Within r²SCAN, Os₅PdRe₄ (Amm2) (ISPIN = 1) is found to have a mass density of 20.98 g/cm3, an E_coh per atom of 7.54 eV per atom and an electronic density of states at the Fermi level N(EF) of 0.526 per eV per atom.
IrLaLiO₅ (P1̄) was studied in r²SCAN, where its net magnetic moment μ equals 0.0 Bohr magnetons per atom.
Within r²SCAN, C₂FeN₂Pt (R3̄m) is found to have a mass density of 7.29 g/cm3, an energy relative to competing phases of 340 meV atom⁻¹, an E_coh per atom of 5.64 eV per atom and an electronic density of states at the Fermi level N(EF) of 0.28 per eV per atom.
Within r²SCAN, ordered Ge₀.₂Si₀.₈ (I4₁/a) is found to have a formation energy from the elements of 0.0 eV per atom.
K₂O₇Zn₆ (P4₂/mnm) was studied in DD-r2SCANH with spin-orbit coupling, where its theoretical electronic band gap equals 3.7 eV.
Within r2SCAN+rVV10, H₂O₇Si₃ (C2) is found to have a total (electronic + ionic) dielectric constant of 4.
O₆TlW₂ (Ima2) was studied in r²SCAN, where its volume equals 15 Å3/atom.
Within r2SCAN+U, CeCu₃O₁₂Ru₄ (Im3̄) is found to have a theoretical electronic band gap of 0.0 eV.
Ag₄Cr₅S₁₀ (C2/m) was studied in r2SCAN+rVV10, where its net magnetic moment μ equals 0.7 Bohr magnetons per atom.
Within r2SCAN+rVV10, TiO2(B) (C2/m) is found to have a volume of 12 Å3/atom. Measurements on TiO2 (P42/mnm) find a volume of 10.39 Å³/atom (300 K, diffraction).
Within r2SCAN+rVV10, O₅V₂ (P2₁/m) is found to have a volume of 12 Å3/atom. Measurements on O5V2 (Pmmn) find a volume of 12.91 Å³/atom (diffraction).
BLi₂LuO₄ (I4̄2m) was studied in r²SCAN, where its formation energy from the elements equals -2.8 eV per atom.
CrLiO₅S (P1̄) (element: Li) was studied in r2SCAN+U, where its hull distance of the fully Li-depleted structure equals 55 meV atom⁻¹.
Sc2Co2Sn (P4/mbm) (no spin) was studied in r²SCAN, where its mass density equals 6.48 g/cm3, its E_coh per atom equals 4.41 eV per atom and its electronic density of states at the Fermi level N(EF) equals 0.762 per eV per atom.
AgCs₂F₆Ni (P4/mmm) was studied in HSE, where its volume equals 17 Å3/atom.
Within r2SCAN+rVV10, Au₂CClCs₄N (R3m) is found to have a volume of 32 Å3/atom.